Computed values

1. orthorhombic ordered PbGe₀.₅Sn₀.₅ (Pmm2, no. 25): DFT (LDA) V/N 32.2 A^3/atom
2. tetragonal ordered RuAl₀.₅Ga₀.₅ (P4/mmm, no. 123): DFT-HSE06 B_0 229 GPa
3. C2BiO3 (C2/m), -2.4% biaxial strain in the (100) plane: MACE-MPA-0+D3(BJ) (machine-learned potential) lowest ω_opt(Γ) (< 0 if imaginary) 48.49 cm^-1
4. orthorhombic TiHfGaAl (Pmmm, no. 47): TPSS V/N 16.9 A^3/atom
5. tetragonal KAuSe₂ (P4/mbm, no. 127), biaxially strained by -2% in the (100) plane: DFT-r2SCAN static dielectric constant κ 9.6
6. BaIrH6 (R-3m): r²SCAN+SOC density of states N(E) averaged over approximately E_F ± 0.2 eV 0.131 states/eV per atom, largest local magnetic moment (spin contribution) 0.692 Bohr magnetons, largest orbital moment magnitude on any atom 0.734 Bohr magnetons
7. hcp Fe (P63/mmc), +0.75% shear strain between [0001] and [1-100]: PET-OMat-S (machine-learned potential) (remark: without LO-TO splitting) top zone-centre optical mode 294 cm^-1
8. Ag3Cu (P63/mmc): DFT-r2SCAN density of states N(E) averaged over approximately E_F ± 0.2 eV 0.289 states/eV per atom
9. trigonal Ni₂Zn₂Ge (P-3m1, no. 164): DFT-PBEsol lowest ω_opt(Γ) (< 0 if imaginary) 122.7 cm^-1
10. tetragonal InAl₂P₂As (I-4m2, no. 119): WC reciprocal of the direction-averaged inverse hole effective mass 0.243 m₀
11. B20 MnSi: AM05 magnetic moment 0.49 μ_B/atom [experiment: saturation moment per atom = 0.2 μB (cubic B20, single crystal, SQUID magnetometry)]
12. SrPt3Sn2 (P6/mmm): PET-MAD-S 1.6 (machine-learned potential) elastic constant C44 46.37 GPa, Voigt-Reuss-Hill Poisson ratio ν_VRH 0.314, v_L (polycrystal) 3.930 km/s, polycrystalline transverse sound velocity 2.048 km/s, Debye temperature derived from elastic moduli 247.2 K
13. tetragonal Tl₂SBr₂Cl₄ (I4/mmm, no. 139): PET-OMAD-S (machine-learned potential) Hill shear modulus 9.69 GPa, VRH-averaged elastic modulus E 24.95 GPa, highest Γ-point phonon frequency of the simulation cell 333.7 cm^-1, Voigt-Reuss-Hill Poisson ratio ν_VRH 0.287, v_L (polycrystal) 2.476 km/s, polycrystalline transverse sound velocity 1.353 km/s
14. Cs4OI2 (I4/mmm): DFT-r2SCAN (remark: doubtful) reciprocal of the direction-averaged inverse hole effective mass 1.107 m₀
15. tetragonal TiAl₃ (P4/mmm, no. 123): DFT-PBEsol ρ_0λ within the basal plane 9.601 10⁻¹⁶ Ω m², c-axis resistivity scaling figure of merit (ρ_0λ) 9.784 10⁻¹⁶ Ω m²
16. tetragonal Mg₂SnSiN₄ (I-42m, no. 121), -4.5% axial strain in the [100] direction: DFT-r2SCAN static dielectric constant κ 8.9
17. rhombohedral Sr₂Y (R-3m, no. 166), cell parameters taken from Sr₂Ca: DFT-r2SCAN room-temperature resistivity 163.2 μΩ·cm
18. trigonal Ga₂AlP₂As (P-3m1, no. 164), at 6 GPa: DFT-PBEsol V/N 16.1 A^3/atom
19. Ta5Pt (Cmmm): EAM (force field) Hill shear modulus 61.05 GPa, VRH-averaged elastic modulus E 165.2 GPa, Voigt-Reuss-Hill Poisson ratio ν_VRH 0.353, v_L (polycrystal) 3.974 km/s, polycrystalline transverse sound velocity 1.894 km/s, Debye temperature derived from elastic moduli 242.5 K
20. zinc-blende ZnO, -2.4% axial strain in the [110] direction: mBEEF ΔE vs. the undeformed cell 0.802 meV per atom, σ_uniaxial (tensile > 0) -3.394 GPa
21. orthorhombic NbVPd₈ (Cmmm, no. 65): DFT-HSE06 formation energy per atom -0.26 eV atom⁻¹
22. orthorhombic Hf₃VN₄ (Pmmm, no. 47): r²SCAN+rVV10 formation energy per atom -1.83 eV atom⁻¹
23. rhombohedral In₄Al₃P₄Bi₃ (R3m, no. 160): PET-MAD-S 1.6 (machine-learned potential) lowest ω_opt(Γ) (< 0 if imaginary) 21.09 cm^-1
24. Mo3C (Immm): DFT-HSE06 calculated energy band gap 0.00 eV
25. orthorhombic BaLaCuS₂Se (Cmcm, no. 63): DFT-PBEsol V/N 25.6 A^3/atom
26. trigonal KAgTiF₆ (P312, no. 149): r²SCAN+D3(BJ)-ATM V/N 16.8 A^3/atom
27. monoclinic MgPbS₂ (C2/m, no. 12): optB88-vdW (remark: doubtful: it includes the strain energy of another functional's geometry) formation energy per atom -1.15 eV atom⁻¹
28. tetragonal BaPt₂Al₂ (I4/mmm, no. 139): DFT-r2SCAN c-axis resistivity scaling figure of merit (ρ_0λ) 32.91 10⁻¹⁶ Ω m²
29. rhombohedral LuHCl (R-3m, no. 166): BEEF-vdW formation energy per atom -1.36 eV atom⁻¹
30. Sc2InGaO6 (P-3m1), at 3 GPa: DFT-HSE06 calculated energy band gap 3.91 eV
31. MnAl2 (P4/mmm): DFT (LDA) lowest ω_opt(Γ) (< 0 if imaginary) 216.5 cm^-1
32. hexagonal Li₂AuCuTe₂ (P-6m2, no. 187): MACE-MPA-0 (machine-learned potential) V/N 22.2 A^3/atom